Computed values

epsilon-GaTe, zinc substitutional on gallium (site 1 of 2), 1/16 substitution by PBE+D3(BJ) → substitution energy 0.31 eV
Al2CNTi4 in P-3m1, neutral vacant aluminum site, 32-atom cell, μi = μi(pure element) by DFT (PBE) → formation energy 3.01 eV
Li2NaTe3Tl in P4/mmm by DFT (PBE) → density 4.509 g/cm³, mean distance to the nearest neighbour 2.989 Å, lattice constant a 6.221 Å, lattice constant c 5.938 Å, mean distance from Li to its 4 nearest neighbours 3.040 Å, mean distance from Na to its 4 nearest neighbours 3.110 Å
Ge3C in P63mc, (11-20) surface, 3.7 Å film by DFT (PBE) → ionization potential 4.18 eV
CsCl-type RuSi, (110) slab, 10.4 Å thin film by DFT (PBEsol) → computed band gap 0.00 eV [experimental value: bulk RuSi (P213): band gap = 0.26 eV (electrical transport)]
cubic CdTe in F-43m, (110) slab, 11.3 Å thin film by DFT (r2SCAN) → surface energy 0.27 J/m²
Ge5Si in Cm, neutral germanium self-interstitial, in-plane strain: +1% biaxial, plane: (001), cell size: 30 atoms, μ_Si at the Si-rich limit by PET-OMAD-S (machine-learned potential) → formation energy 2.90 eV
C2Hf2N3Zr3 in Immm by PET-OMAD-S (machine-learned potential) → lowest optical phonon at the zone centre (negative if imaginary) 110.8 cm⁻¹